DFT results

| Formula | Space group | System | Theory | Remark | Volume [Å³ per atom] | observed |
|---|---|---|---|---|---|---|
| zinc-blende CdSe | F-43m | -3% uniaxial strain along [001] | vdW-DF-C09 | - | 28.4 | unstrained CdSe (P63mc): volume 28.05 Å³/atom (diffraction) |
| TiWO₅ (titanium tungsten oxide) | Pm | at 2.5 GPa | PET-OMat-S (machine-learned potential) | - | 12.2 | - |
| La₂NiSiO₆ | P4/mmm | - | DFT-PBEsol | not the ground state | 10.8 | - |
| Lu₂GaInO₆ (lutetium gallium indium oxide) | P-6m2 | - | MACE-MPA-0+D3(BJ) (machine-learned potential) | - | 12.8 | - |
| Re₂Co₃B₃C₂ | Imm2 | - | DFT-PBE | - | 9.1 | - |
| MgCdGeSiO₆ | R3 | +3% biaxial strain in the (0001) plane | DFT (r2SCAN) | - | 10.5 | - |
| CoNi2Cu | C2/m | - | PET-OMat-S (machine-learned potential) | - | 11.0 | - |
| HgZn₃S₂Se₂ | P3m1 | - | MACE-MPA-0 (machine-learned potential) | - | 23.6 | - |
| C (carbon) | R-3m | -0.5% uniaxial strain along [1-100] | vdW-DF2 | - | 9.2 | unstrained C (Fd-3m): volume 5.67 Å³/atom (293 K, diffraction) |
| Ga5AlP6 | C222 | -2.4% biaxial strain in the (001) plane | PET-OMAD-S (machine-learned potential) | - | 19.7 | - |
| Ni₂GeSi | Pmc2₁ | +3% biaxial strain in the (001) plane | SevenNet-l3i5 (machine-learned potential) | - | 13.1 | - |
| Ga6P4SbAs | Pm | -2.4% biaxial strain in the (001) plane | DFT-PBEsol | - | 21.0 | - |